We ran DFT-LDA on InSc3Ag2 intermetallic [P4/mmm] (remark: without LO-TO splitting) and found that its ω_max(Γ) is 226 cm-1. We ran TASK on rubidium lithium gallium sulfide (RbLiGa2S4) [I-4] (ε_biax = +1% in the (100) plane) and found that its theoretical E_g (direct) is 3.903 eV. We ran HSE on calcium magnesium selenide (CaMg3Se4) [Cm] and found that its theoretical bandgap is 3.51 eV. When vanadium rhodium antimonide (VRhSb) [F-43m] is calculated with TM, the density of states within about 0.2 eV of the Fermi energy is 0.791 states/eV per atom, the Fermi velocity averaged over the Fermi surface is 1.797 10⁵ m/s, the spin polarisation in the vicinity of the Fermi level is 99.96 % and the maximum local spin moment is 1.099 Bohr magnetons. When Mg2PbGeBi4 [I-4] is calculated with r²SCAN+D3(BJ), the mean atomic volume is 36.2 Å³/atom. We ran MN15-L on sodium strontium bromide (Na2SrBr4) [C2/m] and found that its electron effective mass m* is 0.40 mₑ. We ran r²SCAN on ordered Mg0.5Hg0.5S [Cm] and found that its ΔE_f is -0.92 eV per atom. We ran GGA-PBEsol on Sc2Co3Pt intermetallic [R-3m] and found that its bulk elastic modulus is 167 GPa. When MgYPdAg intermetallic [F-43m] is calculated with GGA-PBEsol, the ΔE_f is -0.53 eV per atom. We ran MS2 on fluorite-type FeSi2 and found that its density of states within about 0.2 eV of the Fermi energy is 0.902 states/eV per atom and its Fermi velocity averaged over the Fermi surface is 4.101 10⁵ m/s. When lanthanum scandium carbide (LaScC) [Pmmn] is calculated with GGA-PBEsol, the bulk elastic modulus is 44 GPa. When calcium gold antimonide (CaAuSb) [P63mc] (uniaxial strain ε = -1.2% along [1-100]) is calculated with optB86b-vdW, the density of states within about 0.2 eV of the Fermi energy is 0.104 states/eV per atom. When ordered Pt2Ge0.5Si0.5 [P4/mmm] is calculated with DFT-LDA, the ΔE_f is -0.57 eV per atom. When BaAlGaB2O7 [R3] (+2.4% axial strain along [11-20] at fixed cross-section) is calculated with HSE, the theoretical bandgap is 6.01 eV. When ScHfNO2 [I212121] is calculated with HSE, the ΔE_f is -2.92 eV per atom. When yttrium rhodium silicide (Y2Rh3Si) [R-3m] is calculated with HSE, the ΔE_f is -1.15 eV per atom. We ran r²SCAN+D3(BJ) on Be2PN3 [Cmc21] (at 10 GPa) (remark: without LO-TO splitting) and found that its ω_max(Γ) is 1076 cm-1. When MgS [R3m] is calculated with HSE, the mean atomic volume is 22.7 Å³/atom. When MgS (Fm-3m) is measured, the volume is 17.61 Å³/atom (diffraction). We ran rMS-RPBEl on TaIrPtNi [Pmmm] and found that its density of states within about 0.2 eV of the Fermi energy is 0.279 states/eV per atom and its Fermi velocity averaged over the Fermi surface is 3.769 10⁵ m/s. When YScAlN3 [P3m1] (+1.6% uniaxial strain along [1-100], other dimensions held) is calculated with PET-OMAD-S (machine-learned potential), the strain energy per atom is 3.097 meV atom⁻¹ and the uniaxial stress (+ tensile, − compressive) is 5.466 GPa. When BaBi2ZrO6 [R-3] (at 1.5 GPa) is calculated with HISS+SOC, the theoretical E_g (direct) is 4.161 eV. When CdZn2HgSeTe3 [Cm] (ε_biax = +2% in the (001) plane, all other strains zero) is calculated with GGA-PBEsol (remark: without LO-TO splitting), the ω_max(Γ) is 171 cm-1. We ran GGA-PBEsol on Ta2FeCoPd4 intermetallic [Cmmm] and found that its longitudinal wave velocity of the polycrystalline aggregate is 5.271 km s⁻¹, its transverse wave speed c_T in a polycrystalline solid is 2.787 km s⁻¹ and its Debye temperature from elastic constants is 383.9 K. We ran r²SCAN on ordered AlP0.2Sb0.8 [I-4] (ε_biax = +2.4% in the (001) plane, all other strains zero) and found that its mean distance to the closest neighbouring atom is 2.572 angstrom, its minimum first-shell distance around Al is 2.445 angstrom and its longest center-to-vertex distance in the Al coordination polyhedron is 2.722 angstrom.